formula; space group; system; method; remark; result; lab value
AuNCO; Cmcm; -; r²SCAN+D4; without LO-TO splitting; maximum zone-center phonon frequency (no LO-TO splitting) 2196 1/cm; -
antimony selenoiodide (SbSeI); P63mc; -; PBEsol+D3; -; calculated band gap Eg 1.16 eV; SbSeI (Pnma): band gap = 1.71 eV
ScZrRuFe; F-43m; -1.5% biaxial strain in the (001) plane; HSE06; -; calculated band gap Eg 0.00 eV; -
InAl3P2As2; Cm; -; HSEsol; -; calculated minimum direct energy gap 2.420 eV; -
orthorhombic potassium niobate; -; -1.2% isotropic strain within the (001) plane; r²SCAN; -; low-frequency dielectric constant 47.5; unstrained KNbO3 (perovskite, Amm2): static permittivity = 700 (298 K)
TaWCr2; Fm-3m; -; LDA; -; formation energy -0.03 eV atom⁻¹; -
CsCdBiBr6; P312; -; SevenNet-0 (machine-learned potential); -; "G_Hill 3.91 GPa; E_Hill 10.43 GPa; elastic constant C11 20.09 GPa; elastic constant C12 11.02 GPa; elastic constant C13 7.39 GPa; elastic constant C33 10.12 GPa"; -
Ba2N2F; C2/c; -; r²SCAN; -; "distance from nitrogen to the closest atom in its first coordination shell 1.283 Å; longest N bond length in the first coordination shell 1.283 Å"; -
RbCa2Cl5; Immm; -; LDA; -; average volume per atom 25.0 Å^3/atom; -
ordered Mo0.5W0.5; Amm2; -; PBEsol; -; "electron-phonon coupling constant λ 0.340; 300 K electron mean free path 14.65 nm"; -
potassium tetrabromopalladate(II) (K2PdBr4); I4/mmm; -; r²SCAN; -; average volume per atom 34.1 Å^3/atom; K2PdBr4 (P4/mmm): volume = 33.79 Å³/atom (diffraction)
CuIn2; P4/mmm; -; BEEF-vdW; without LO-TO splitting; maximum zone-center phonon frequency (no LO-TO splitting) 156 1/cm; -
V2MoO8; Cmm2; uniaxial [010] strain of -2.25%, laterally clamped; r²SCAN; without LO-TO splitting; maximum zone-center phonon frequency (no LO-TO splitting) 1017 1/cm; -
diindium pentatelluride(I); -; -; rVV10; -; CBM effective mass 0.15 m0; -
CsLiZnSe2; I-4m2; -; LDA; -; formation energy -1.18 eV atom⁻¹; -
Sr3SbBr3; Pm-3m; -; r²SCAN; -; CBM effective mass 0.40 m0; -
Ba2PbV6O18; C222; -; HISS; -; elastic Debye temperature θD 302.1 K; -
aluminum phosphide (AlP); P42/mnm; -; r²SCAN; -; formation energy -0.68 eV atom⁻¹; AlP (zincblende, F-43m): formation enthalpy = -164.4 kJ/mol, or -0.8519 eV/atom (298.15 K)
Ba5PbSr2Ta4O18; P-6; -; SevenNet-0 (machine-learned potential); doubtful: the cell and its end members may not have kept one structure; Ba3SrTa2O9–Pb3SrTa2O9 mixing energy (P63/m endmembers as reference) 6.740 meV atom⁻¹; -
HfTaZn; Ima2; -; HSE06; -; average volume per atom 18.0 Å^3/atom; -
InMg5; P4/mmm; -; LAK; -; average volume per atom 22.9 Å^3/atom; -
palmierite-type Ba3Nb2O8; R-3m; -; evGW0@r²SCAN; -; calculated minimum direct energy gap 6.381 eV; -
AuAg4In3; P-6m2; -; PBEsol; doubtful; mean density of states in a window of roughly ±0.2 eV centred on EF 0.343 states/eV per atom; -
RbK2P; Fm-3m; -; PBEsol+D3(BJ)-ATM; -; "hole effective mass mh* harmonically averaged over directions 0.973 m0; G_Hill 12.12 GPa; E_Hill 30.37 GPa; elastic constant C11 28.39 GPa; elastic constant C12 16.46 GPa"; -
PtAl7; C2/m; -; AM05; -; mean density of states in a window of roughly ±0.2 eV centred on EF 0.335 states/eV per atom; -
Sc2HfCu; P4/mmm; -; optB88-vdW; -; formation energy -0.14 eV atom⁻¹; -
Rb2TlI3; Immm; -1.5% isotropic strain within the (001) plane; PET-OMat-S (machine-learned potential); -; average volume per atom 49.2 Å^3/atom; -
ordered ZnSe0.125Te0.875; P3m1; -3% isotropic strain within the (10-10) plane; PET-OMAD-S (machine-learned potential); without LO-TO splitting; maximum zone-center phonon frequency (no LO-TO splitting) 231 1/cm; -
Sr2OS; R-3m; -; PET-OMat-S (machine-learned potential); -; average volume per atom 22.3 Å^3/atom; -
Rh4NiPtAl6; I4/mmm; -; HSE06; -; formation energy -1.19 eV atom⁻¹; -
Sc4GaN5; I4/m; -; PET-OMat-S (machine-learned potential); -; formation energy -1.55 eV atom⁻¹; -
LaScPt2Ge2; P-3m1; -; SevenNet-l3i5 (machine-learned potential); -; average volume per atom 20.3 Å^3/atom; -